Simulation summary

PBE+D3 gives wurtzite zinc sulfide (P6₃mc, #186) an isotropic shear modulus of 32.7 GPa, an isotropic Young's modulus of 85.8 GPa, an isotropic Poisson's ratio of 0.312, an elastic constant C11 of 122 GPa, an elastic constant C12 of 58.3 GPa and an elastic constant C13 of 44.5 GPa. As measured, it has a shear modulus of 33.3 GPa (single crystal), a Young's modulus of 87.3 GPa (single crystal), a Poisson's ratio of 0.31 (single crystal), a C11 of 122 GPa (single crystal, ultrasonic), a C12 of 59 GPa (single crystal, ultrasonic) and a C13 of 46 GPa (single crystal, ultrasonic).

revPBE predicts that HoMnO3 (P63cm) has an isotropic shear modulus of 69.1 GPa, an isotropic Young's modulus of 179 GPa, an isotropic Poisson's ratio of 0.293, an elastic constant C11 of 200 GPa, an elastic constant C12 of 91.5 GPa and an elastic constant C13 of 113 GPa.

HSEsol predicts that TbB4 (P4/mbm) has an isotropic shear modulus of 161 GPa, an isotropic Young's modulus of 377 GPa, an isotropic Poisson's ratio of 0.175, an elastic constant C11 of 486 GPa, an elastic constant C12 of 80.4 GPa and an elastic constant C13 of 34.1 GPa.

r2SCAN meta-GGA gives rutile FeF2 (P42/mnm) an isotropic shear modulus of 34.1 GPa, an isotropic Young's modulus of 92.5 GPa, an isotropic Poisson's ratio of 0.357, an elastic constant C11 of 122 GPa, an elastic constant C12 of 97.2 GPa and an elastic constant C13 of 90.8 GPa. Measurements on FeF2 (P42/mnm) find a C11 of 126.5 GPa (1.5 K), a C12 of 98.72 GPa (1.5 K) and a C13 of 93.04 GPa (1.5 K).

optB86b-vdW predicts that fcc Ca (Fm-3m) has an isotropic shear modulus of 7.67 GPa, an isotropic Young's modulus of 20.1 GPa, an isotropic Poisson's ratio of 0.308, an elastic constant C11 of 22.5 GPa, an elastic constant C12 of 14.9 GPa and an elastic constant C13 of 14.9 GPa. Measurements on it find a shear modulus of 7.4 GPa (fcc), a Young's modulus of 20 GPa (fcc), a Poisson's ratio of 0.31 (fcc, polycrystal), a C11 of 27 GPa and a C12 of 18.2 GPa.

PBE+D3 gives zinc-blende GaAs (F-43m) an isotropic shear modulus of 42.5 GPa, an isotropic Young's modulus of 106 GPa, an isotropic Poisson's ratio of 0.241, an elastic constant C11 of 107 GPa, an elastic constant C12 of 48.3 GPa and an elastic constant C13 of 48.3 GPa. Experimentally, GaAs (F-43m) has a shear modulus of 47 GPa (polycrystal, 298 K), a Young's modulus of 117 GPa, a Poisson's ratio of 0.24, a C11 of 118.8 GPa (single crystal, 300 K) and a C12 of 53.8 GPa (zinc blende, 300 K).

PBE+D3 gives L12 Cu3Au (Pm-3m) an isotropic shear modulus of 57.5 GPa, an isotropic Young's modulus of 155 GPa, an isotropic Poisson's ratio of 0.345, an elastic constant C11 of 211 GPa, an elastic constant C12 of 144 GPa and an elastic constant C13 of 144 GPa. Measurements on Cu3Au (Pm-3m) find a C11 of 190.7 GPa (single crystal) and a C12 of 138.3 GPa (single crystal). Measurements on Cu3Au (fcc, Fm-3m) find a Young's modulus of 114.74 GPa (polycrystal).

optB86b-vdW predicts that cubic spinel zinc gallate has an isotropic shear modulus of 79.3 GPa, an isotropic Young's modulus of 207 GPa, an isotropic Poisson's ratio of 0.306, an elastic constant C11 of 244 GPa, an elastic constant C12 of 145 GPa and an elastic constant C13 of 145 GPa. In the lab, it shows a Young's modulus of 227 GPa (polycrystal).